DFT results

When a two-dimensional structure of RuFeBr6 (under an in-plane biaxial strain of -1.6%) is calculated with hybrid DFT (HSE06) (remark: doubtful), the calculated bandgap energy is 0.0 eV.
We ran DFT (PBE) on ordered W0.5Mo0.5O3 (Amm2, No. 38) (under +2.4% shear between [100] and [010]) and found that its calculated bandgap energy is 1.5 eV.
We ran RPBE on ordered MgS0.8Se0.2 (I-4m2, No. 119) and found that its calculated bandgap energy is 2.9 eV.
When LaNaTa2O7 (I-4m2, No. 119) is calculated with DFT (PBE), the calculated bandgap energy is 2.3 eV.
When InOF (Fddd, No. 70) ((010) in-plane biaxial strain of -0.75%) is calculated with DFT (PBE), the calculated bandgap energy is 1.5 eV.
When ZrTaCu2 (P4mm, No. 99) (pressure: 6 GPa) is calculated with revPBE, the calculated bandgap energy is 0.0 eV.
When fluorite IrO2 is calculated with DFT (r2SCAN), the calculated bandgap energy is 0.0 eV. When IrO2 (rutile, P42/mnm) is measured, the band gap is 0 eV (metallic, no gap).
When ordered In0.5Al0.5N (R3m, No. 160) (pressure: 8 GPa) is calculated with HSE06@PBE, the calculated bandgap energy is 2.1 eV. As measured, In0.5Al0.5N (alloy, wurtzite, P63mc) has an optical gap of 2.56 eV (film, sputtered on sapphire, degenerate n-type 10^20-10^21 cm-3, Burstein-Moss shifted).
When PbSiO4 (Pmn21, No. 31) is calculated with HSE06@PBE, the calculated bandgap energy is 1.2 eV.
When Sr2CoVO6 (P4/mmm, No. 123) is calculated with PBEsol+U, the calculated bandgap energy is 0.0 eV.
When Sn2ZrS6 (P-3m1, No. 164) is calculated with DFT (LDA), the calculated bandgap energy is 0.6 eV.
We ran PBE0 on anatase TiO2 (I41/amd) (+1.5% shear strain between [100] and [001]) and found that its calculated bandgap energy is 4.4 eV. When unstrained TiO2 (anatase, I41/amd) is measured, the band gap is 3.2 eV.